Calculations on GaAl3N4 [C2/m] (-0.5% biaxial strain in the (001) plane) with LDA yield a calculated smallest direct gap of 3.522 eV. As measured, Al0.75Ga0.25N (alloy, wurtzite, P63mc) has a band gap of 5.25 eV (film, 300 K, deep-UV photoluminescence). Calculations on MgHg2ZnTe4 [P3m1] with evGW0@r²SCAN yield a calculated smallest direct gap of 0.883 eV. With DD-r²SCANH, we obtain for BeScAlSe4 [I-4] (on the lattice of BeGaAlSe4) a calculated smallest direct gap of 3.646 eV. With HSE, we obtain for Hg2ZnSSe2 [P3m1] a calculated smallest direct gap of 0.360 eV. With r²SCANh, we obtain for Ga2AlNP2 [Imm2] (at 4 GPa) a calculated smallest direct gap of 1.313 eV. With rVV10, we obtain for BiAsSe2Te [P2_1/m] (at 3 GPa) (remark: doubtful: the gap is so narrow that the bands may be crossed or inverted) a calculated smallest direct gap of 0.148 eV. Calculations on PbSiO4 [P-42_1m] (on the lattice of SnSiO4) with GGA-PBEsol yield a calculated smallest direct gap of 0.788 eV. With GGA-PBEsol, we obtain for C [Fd-3m] (+2.4% uniaxial strain along [111]) a calculated smallest direct gap of 4.987 eV. Measurements on unstrained C (diamond, Fd-3m) find a smallest direct gap of 7.3 eV (Γ25'v to Γ15c). Calculations on rock-salt ZnO (+1.5% uniaxial strain along [001], other dimensions held) with DD-r²SCANH yield a calculated smallest direct gap of 4.244 eV. Measurements on unstrained ZnO (P63mc) find a band gap of 3.35 eV (300 K). Calculations on Na2SiP2 [Ibam] with HSE yield a calculated smallest direct gap of 2.048 eV. With HSE, we obtain for NaYO2 [P63/mmc] (+2% uniaxial strain along [11-20], other dimensions held) a calculated smallest direct gap of 5.461 eV, an energy relative to the unstrained cell of 3.876 meV/atom and a uniaxial stress, positive in tension of 4.345 GPa. With HSE, we obtain for LiZnPO4 [I-4] a calculated smallest direct gap of 7.160 eV. With r²SCAN, we obtain for Cd3Zn2Te5 [R3m] (+1.5% uniaxial strain along [11-20]) a calculated smallest direct gap of 1.156 eV. In the lab, Zn0.40Cd0.60Te (alloy, F-43m) shows a band gap of 1.84 eV (film, 4.5 K, exciton photoluminescence plus binding energy). Calculations on Ruddlesden–Popper Sr3Ti2O7 [I4/mmm] (-1.6% biaxial strain in the (001) plane) with revM06 yield a calculated smallest direct gap of 5.801 eV. Calculations on Rb2PdH6 [Fm-3m] (at 3 GPa) with DD-PBE0 yield a calculated smallest direct gap of 5.747 eV. With r²SCAN+SOC, we obtain for FrLiCdTeSe [C222_1] a calculated smallest direct gap of 1.780 eV. Calculations on MgCdZn4Se2Te4 [C222] with DD-RSH-CAM yield a calculated smallest direct gap of 2.411 eV. With GGA-PBEsol, we obtain for Li3NbO4 [I-42m] a calculated smallest direct gap of 5.323 eV. With LDA, we obtain for Sc2AlN3 [P-3m1] (-1.5% biaxial strain in the (0001) plane, other dimensions held) a calculated smallest direct gap of 1.690 eV. With HSE, we obtain for BaAgSi2P3 [P2_1/m] (on the lattice of BaCuSi2P3) a calculated smallest direct gap of 2.260 eV. With r²SCAN, we obtain for Rb2MgZnSTe2 [Cm] a calculated smallest direct gap of 2.597 eV. With DD-RSH-CAM, we obtain for GaAl2P2N [Imm2] a calculated smallest direct gap of 1.587 eV. With PBE0-1/3, we obtain for GaBAs2 [P-4m2] (at 12 GPa) a calculated smallest direct gap of 2.420 eV. Calculations on TiAuIn [F-43m] with HSE yield a calculated smallest direct gap of 1.175 eV and a hole mass (harmonic mean over directions) of 1.126 m_e. Calculations on BAlPSb [R3m] with HSE yield a calculated smallest direct gap of 2.182 eV and a hole mass (harmonic mean over directions) of 0.245 m_e. With HSE, we obtain for K3AlP2 [Ibam] (+2.4% biaxial strain in the (001) plane, other dimensions held) a calculated smallest direct gap of 1.393 eV. With SCAN, we obtain for LiGaC [F-43m] a calculated smallest direct gap of 1.986 eV. Calculations on Cd4PbS3Te2 [R3m] (on the lattice of Cd4HgS3Te2) with rev-vdW-DF2 yield a calculated smallest direct gap of 0.264 eV. Calculations on Al2AsSb [Pmm2] with TASK yield a calculated smallest direct gap of 1.506 eV. With HSEsol, we obtain for Hf3N4 [C2/m] a calculated smallest direct gap of 1.862 eV. Measurements on Hf3N4 (cubic (c-Hf3N4), I-43d) find a band gap of 1.8 eV. Calculations on CaSr3S4 [P4/mmm] (-1.5% biaxial strain in the (100) plane) with r²SCAN yield a calculated smallest direct gap of 2.784 eV. Calculations on SnSi7 [Pmm2] (on the lattice of GeSi7) with HSE yield a calculated smallest direct gap of 0.820 eV.